HSE06 hybrid DFT gives rutile GeO2 an atomic volume of 9 Å3/atom. Experimentally, it has a volume of 9.26 Å³/atom (diffraction).

r2SCAN+rVV10 gives ThAlH2 (Cmcm) an atomic volume of 13 Å3/atom.

DFT (PBE) predicts that KLi2As (Fm-3m) has an atomic volume of 20 Å3/atom.

r2SCAN meta-GGA predicts that Cu6P (P4/mmm) has an atomic volume of 12 Å3/atom.

r2SCAN+rVV10 predicts that PdBr2 (Pnnm) has an atomic volume of 26 Å3/atom. In the lab, PdBr2 (C2/c) shows a volume of 27.39 Å³/atom (diffraction).

r2SCAN meta-GGA predicts that Ca2YPt (Cmcm) has an atomic volume of 30 Å3/atom.

r2SCAN+rVV10 predicts that PbLa2S4 (I-42d) has an atomic volume of 24 Å3/atom.

r2SCAN+rVV10 gives InPS4 (I-4) an atomic volume of 24 Å3/atom. In the lab, InPS4 (I-4) shows a volume of 23.87 Å³/atom (diffraction).

r2SCAN meta-GGA gives Ta2Sn (Pnma) an atomic volume of 19 Å3/atom.

r2SCAN+rVV10 gives Li3AlF6 (Fm-3m) an atomic volume of 10 Å3/atom.

r2SCAN+D4 gives Ag6AsI3 (R-3c) an atomic volume of 28 Å3/atom.

HSE06 hybrid DFT gives KBi2NbO6 (P-3) an atomic volume of 21 Å3/atom.

r2SCAN meta-GGA predicts that CaRhIn2 (Cmcm) has an atomic volume of 22 Å3/atom.

r2SCAN meta-GGA predicts that CsTaWO6 (Ima2) has an atomic volume of 16 Å3/atom.

r2SCAN meta-GGA gives Ga2SnO4 (Ama2) an atomic volume of 15 Å3/atom.

r2SCAN meta-GGA predicts that HfReTc (Imma) has an atomic volume of 17 Å3/atom.

r2SCAN meta-GGA predicts that TiCu2 (Cmcm) has an atomic volume of 13 Å3/atom.

DFT (PBE) gives Ac2Ni2I (R-3m) an atomic volume of 29 Å3/atom.

r2SCAN meta-GGA gives Mg3CdTa2O9 (P3c1) an atomic volume of 11 Å3/atom.

DFT (PBE) gives WCrMnAl (F-43m) an atomic volume of 13 Å3/atom.

r2SCAN meta-GGA gives WCoP2 (P6_3/mmc) an atomic volume of 13 Å3/atom.

r2SCAN+rVV10 predicts that Cs3InGe3Cl12 (R3m) has an atomic volume of 32 Å3/atom.

HSE06 hybrid DFT gives zinc-blende ZnS (F-43m) an atomic volume of 20 Å3/atom. In experiments on it, the volume is 19.84 Å³/atom (diffraction).

HSE06 hybrid DFT predicts that TlSbS2 (P4_122) has an atomic volume of 31 Å3/atom. In the lab, TlSbS2 (P-1) shows a volume of 26.66 Å³/atom (diffraction).